Simulation summary

VNbSe4 in P21/c, No. 14 was studied in GGA-PBEsol, where its ΔEf equals -0.65 eV atom⁻¹.

Within DFT-LDA, a sheet of NbWS4 in Pm, No. 6 (layer count 2) is found to have a WF of 6.19 eV.

The (11-20) face of titanium aluminide in P-6m2, No. 187 (7.2 Å thick) was studied in r2SCAN meta-GGA, where its WF equals 3.41 eV.

Within GGA-PBE, the (10-10) face of hcp nickel in P63/mmc, No. 194 (12.9 Å thick) is found to have a surface energy σ of 1.96 J/m². Measurements on Ni (Fm-3m) find a mean surface energy of 2.28 J/m² (crystal-vapor).

Within r²SCAN+D4, a neutral H vacancy in Ca2AsH in P4/mmm (32-atom cell) is found to have a total magnetization of the cell of 1.021 μ_B and a maximum local spin moment of 0.031 μ_B.

Within r2SCAN meta-GGA, the (010) face of Ga4AsSb3 in Cm, No. 8 (10.6 Å thick) is found to have a conduction band minimum below the vacuum level of 4.04 eV.

diamond-cubic germanium in Fd-3m, No. 227 was studied in DFT-LDA, where its theoretical minimum direct band gap equals 0.308 eV.

The (001) surface of IrCo2 in C2/c (10.4 Å film) was studied in GGA-PBE, where its DOS within ~0.2 eV of EF equals 1.304 states/eV per atom, its degree of spin polarisation around EF equals -13.86 % and its maximum local spin moment equals 1.786 μ_B.

The (110) face of zinc blende tin carbide (9.0 Å thick hydrogen-passivated film) was studied in optB88-vdW, where its conduction band minimum below the vacuum level equals 3.13 eV.

A substitutional B impurity at the C site (site 4 of 4) in Si2C3 in I-4m2, No. 119 (1 out of 30) was studied in PBE+D3(BJ) (remark: doubtful), where its total magnetization of the cell equals 0.340 μ_B and its maximum local spin moment equals 0.083 μ_B.

Within GGA-PBEsol, a (101) film of Ta2Si (about 10 Å thick, with Zr for the outermost Si) is found to have a WF of 3.73 eV.

The (001) face of RbFeS2 in C2/c, No. 15 (4.8 Å thick) was studied in HSE06 hybrid DFT (remark: doubtful: this k-mesh is coarse for a metal), where its conduction band minimum below the vacuum level equals 4.37 eV.

Within GGA-PBE, the (10-10) face of C14 Be2V (11.3 Å thick) (remark: doubtful: it includes the strain energy of another functional's geometry) is found to have a surface energy σ of 3.21 J/m².

Within r2SCAN meta-GGA, a neutral Te antisite on the Se site (site 2 of 2) in CsRbTeSe4 in Cm, No. 8 (28-site supercell) is found to have an avg. 1NN radial relaxation around the defect (+ outward, − inward) of 0.092 Å and a maximum host-atom displacement Δr_max of 0.135 Å.

Ga2Al2P3As in Amm2 was studied in GGA-PBE, where its unit cell dimension a equals 3.935 Å, its unit-cell edge length b equals 7.871 Å, its c lattice constant equals 11.12 Å, its density ρ equals 3.484 g/cm^3, its mean distance to the closest neighbouring atom equals 2.394 Å and its average distance between Ga and its 4 nearest neighbours equals 2.413 Å.

The (001) surface of rock-salt PbS in Fm-3m (8.8 Å film) was studied in HSE06@PBE, where its valence band maximum below the vacuum level equals 4.60 eV. In the lab, PbS (Fm-3m) shows an ionisation energy of 5 eV (photoemission threshold).

Within GGA-PBEsol, the (111) face of iron in Fm-3m, No. 225 (13.8 Å thick) (remark: doubtful: the reference from which the result counts may be unsound) is found to have a surface energy σ of 3.15 J/m². When Fe (Im-3m) is measured, the mean surface energy is 2.475 J/m² (extrapolated to 0 K, from the liquid's surface tension).

Within PBE+D3(BJ), a sheet of WMoTe4 in C2/m, No. 12 (layer count 2) (remark: doubtful) is found to have an average electron effective mass of 0.51 m_e.

Within GGA-PBEsol, SiGe7 in P-43m is found to have a bulk modulus B0 of 72 GPa.

Within DFT-LDA, a sheet of CoSO in P3m1, No. 156 (layer count 2) (remark: doubtful) is found to have a WF of 5.43 eV.

The (101) face of copper(II) oxide in P42/mmc, No. 131 (10.1 Å thick) was studied in rev-vdW-DF2, where its WF equals 5.71 eV. As measured, CuO (C2/c) has a work function of 5.34 eV (photoemission).

Within PBE+D2, a neutral missing Te atom in MoSeTe in P-6m2, No. 187 (24-site supercell) is found to have a theoretical widest band gap in the vicinity of the Fermi level of 0.205 eV and a theoretical occupied-unoccupied gap of 0.205 eV.

A neutral Mo antisite on the Ti site in TiMoS2Se2 in P-6m2, No. 187 (24-site supercell, all Δμ = 0 relative to the elemental phases) was studied in r2SCAN meta-GGA (remark: doubtful: it includes the strain energy of another functional's geometry), where its defect formation energy equals 1.88 eV.

Within r2SCAN meta-GGA, Bi substituting for Ti in HfTiO4 in P2/c (25% Bi) is found to have a total magnetization of the cell of 1 μ_B and a maximum local spin moment of 0.135 μ_B.